Computed values

At the MACE-MPA-0 (machine-learned potential) level, InBN$_{2}$ [P3m1] (remark: without LO-TO splitting) shows a highest phonon wavenumber at q = 0 (without LO–TO splitting) of 1050 cm⁻¹. At the r²SCAN level, Al$_{4}$PAs$_{2}$Sb [P3m1] (remark: without LO-TO splitting) shows a highest phonon wavenumber at q = 0 (without LO–TO splitting) of 437 cm⁻¹. At the PBEsol level, rock-salt SrO [Fm-3m] shows an incompressibility of 94 GPa. In the lab, SrO (Fm-3m) shows a bulk modulus of 91 GPa (powder, high-pressure X-ray diffraction). According to PBEsol, GeSiO$_{4}$ [C2/m] (pressurized to 1.5 GPa) has an electron effective mass of 0.36 m_e. According to PBE, LiNbO$_{2}$ [P$\bar{3}$m1] (remark: doubtful: it includes the strain energy of another functional's geometry) has an energy per atom referenced to the P63/mmc atomic arrangement of 496.9 meV/atom. According to PBEsol, Ag$_{5}$NiSn$_{2}$ [Pmmn] ((100) in-plane biaxial strain of +1.6%, no out-of-plane cell relaxation) has a mean distance to the closest neighbouring atom of 2.827 angstrom, a shortest bond length from Ag to its first coordination sphere of 2.805 angstrom and a d$_{max}$ from Ag to its first coordination shell of 3.160 angstrom. At the PBE level, ScGaAl$_{2}$N$_{4}$ [Cm] (ε$_{biax}$ = +1.6% in the (010) plane) shows a lattice parameter a of 12.05 angstrom, a cell length b of 3.211 angstrom, a unit cell dimension c of 5.709 angstrom, a ρ of 3.836 g/cm³, a mean distance to the closest neighbouring atom of 1.949 angstrom and a shortest bond length from Ga to its first coordination sphere of 1.960 angstrom. At the PBEsol level, B2 CoFe [Pm$\bar{3}$m] (pressurized to 3 GPa) shows a lattice parameter a of 2.797 angstrom, a ρ of 8.708 g/cm³, a mean distance to the closest neighbouring atom of 2.423 angstrom, a shortest bond length from Co to its first coordination sphere of 2.423 angstrom, a d$_{max}$ from Co to its first coordination shell of 2.423 angstrom and a volumetric strain of -1.348 %. In experiments on CoFe (CsCl type, Pm-3m) at ambient pressure, a = 2.857 Å. In experiments on CoFe (wairauite, Pm-3m) at ambient pressure, the density is 8.2 g/cm³.